formula & space group & system & lab value & theory & remark & computed bandgap energy [eV] \\
\hline
TiSnS2Se2 & P3m1 & - & - & r2SCAN+D3(BJ) & - & 0.35 \\
GaAlN2 & R3m & +2% biaxial strain in the (11-20) plane & - & HSE06@PBE & - & 3.61 \\
TiS$_{3}$ (titanium trisulphide) & No. 11 & - & band gap 1.3 eV & GW (G0W0@PBE) & doubtful: the step to a band edge, which was taken from another method's bands, may not hold here & 0.93 \\
Ag$_{2}$GeS$_{3}$ & No. 9 & - & Ag2GeS3 (Cmc21): optical gap 2.04 eV (extrapolated as for an indirect gap, at an unstated temperature, by diffuse reflectance, on a polycrystalline sample) & PBE & - & 0.30 \\
cadmium zinc oxide CdZnO$_{2}$ & No. 160 & - & - & HSE06 & - & 1.23 \\
In$_{5}$P$_{2}$As$_{3}$ & No. 160 & - & In5P2As3 (alloy, F-43m): band gap 0.79 eV (film, 77 K, photoluminescence) & WC & - & 0.00 \\
InPO$_{3}$ & No. 160 & +0.75% uniaxial strain along [11-20] & - & MS2 & - & 1.23 \\
PdNi3Si4 & Pm & +0.75% biaxial strain in the (100) plane & - & vdW-DF & - & 0.00 \\
PbS (lead sulphide) & No. 63 & on the lattice of SnS & unstrained PbS (Fm-3m): band gap 0.41 eV (powder, diffuse reflectance) & HSE06@PBE & - & 1.29 \\
MoP & P-6m2 & -2.4% biaxial strain in the (0001) plane & unstrained MoP (P-6m2): band gap 0 eV (a metal, no gap) & LDA & - & 0.00 \\
scandium yttrium aluminum oxide ScY$_{2}$AlO$_{6}$ & No. 146 & on the lattice of ScIn2AlO6 & - & LDA & - & 4.53 \\
magnesium zinc oxide MgZn$_{2}$O$_{3}$ & No. 156 & +1.5% biaxial strain in the (0001) plane & MgZn2O3 (alloy, P63mc): band gap 3.99 eV (film, optical transmission) & PBE & - & 1.24 \\